Simulation summary

Sr2CdIn3 [Cm] was studied in r2SCAN+rVV10, where its heat of formation equals -0.57 eV/atom. Ga$_{3}$Ir [P4$_{2}$/mnm] was studied in r²SCAN, where its heat of formation equals -0.38 eV/atom. As measured, Ga3Ir (P42/mnm) has a formation enthalpy of -165 kJ/mol (298 K, direct synthesis calorimetry). Within HSE06, ordered Cd$_{0.5}$Zn$_{0.5}$GeAs$_{2}$ [I$\bar{4}$] is found to have a heat of formation of -0.17 eV/atom. InTi$_{53}$C$_{27}$N$_{27}$ [P1] was studied in r²SCAN, where its heat of formation equals -1.44 eV/atom.